When elemental rhodium(111) surface (Fm-3m, no. 225) (4.4-Å-thick slab) is calculated with r²SCAN, the calculated Eg is 0.0 eV. Experiment gives bulk Rh (Fm-3m) a band gap of 0 eV (a metal, no gap).
We ran PBE+D3(BJ) on AlB3P4 (P-43m, no. 215) and found that its calculated Eg is 1.0 eV.
We ran PBEsol on ordered AlAs0.25P0.75 (P-43m, no. 215) and found that its calculated Eg is 1.2 eV.
When the (111) face of vacancy-ordered double perovskite caesium hexachloromolybdate(IV) (Fm-3m, no. 225) (6.1-Å-thick slab) is calculated with r²SCAN, the calculated Eg is 0.4 eV.